Simulation summary

LDA gives Cd$_3$S$_3$Se$_2$Zn$_2$ (space group R3m) (-4.5% uniaxial strain along [1-100], other dimensions held) an electron effective mass of 0.11 m_e. PBEsol predicts that CoGeMgO$_4$ (space group Imma) has a lattice constant a of 5.870 Å, a lattice constant b of 5.880 Å, a lattice constant c of 8.334 Å, a density of 5.076 g/cm³, a mean distance to the nearest neighbour of 1.928 Å and a shortest distance from O to its first shell of neighbours of 1.863 Å. PBEsol gives ClF$_3$Pb$_2$ (space group R3m) a volume of 21 Å³/atom. PBE gives CGeSn$_2$ (space group Cm) a density of states within about 0.2 eV of the Fermi level of 0.091 states/eV per atom. As measured, unstrained MoB2 (AlB2 (C32) type, P6/mmm) has a = 3.05 Å (boron-deficient, near 70 at.% B, X-ray diffraction). As measured, unstrained MoB2 (hexagonal, P6/mmm) has a density of 7.8 g/cm³. PBEsol predicts that alpha-MoB2 (space group P6/mmm) (-1% biaxial strain in the (0001) plane) has a lattice constant a of 2.986 Å, a lattice constant c of 3.319 Å, a density of 7.615 g/cm³, a mean distance to the nearest neighbour of 1.947 Å, a shortest distance from B to its first shell of neighbours of 1.724 Å and a longest distance from B to its first shell of neighbours of 1.724 Å. PBE+D3(BJ) gives ordered Cd$_{0.25}$Zn$_{0.75}$Te (space group Cm) (at 12 GPa) an electron effective mass of 0.24 m_e. r2SCAN predicts that Cr$_3$InN (space group Pm$\bar{3}$m) has a formation energy of 0.1 eV/atom. rigid-ion Morse (force field) gives ordered Mg$_{0.25}$Zn$_{0.75}$O (space group R3m) a volume of 12 Å³/atom. PBEsol predicts that BC$_2$Li$_2$ (space group I4/mmm) has a volume of 10 Å³/atom. PBEsol gives CO$_4$Si (space group C2) a calculated band gap of 4.7 eV. LDA gives Heusler Co$_2$SnTi (at 4.5 GPa) (remark: doubtful) a density of states within about 0.2 eV of the Fermi level of 0.803 states/eV per atom. PBEsol predicts that MgSiAs$_2$ (magnesium silicon arsenide) (space group R$\bar{3}$m) has a volume of 19 Å³/atom. PBE gives SrRuO3 (space group C2/m) (+2% biaxial strain in the (100) plane, other dimensions held) a density of states within about 0.4 eV of the Fermi level of 0.622 states/eV per atom, an energy relative to the unstrained cell of 6.820 meV/atom and a mean in-plane stress, positive in tension of 4.258 GPa. PBEsol predicts that Li$_2$MnF$_6$ (lithium hexafluoromanganate(IV)) (space group P4$_2$/mnm) (-2.4% biaxial strain in the (001) plane) has a strain normal to the (001) plane of 1.386 %. r2SCAN predicts that Mg$_2$S$_3$SeZn$_2$ (space group P3m1) has a hole mass (harmonic mean over directions) of 0.466 m_e, a shear modulus (Hill average) of 25.62 GPa, a Young's modulus (Hill average) of 67.93 GPa, an elastic constant C11 of 102.4 GPa and an elastic constant C12 of 51.34 GPa. In experiments on unstrained PdSe2 (Pbca), the volume is 21.20 Å³/atom (diffraction). PBEsol gives pyrite-type palladium diselenide (-2% uniaxial strain along [111]) a volume of 19 Å³/atom.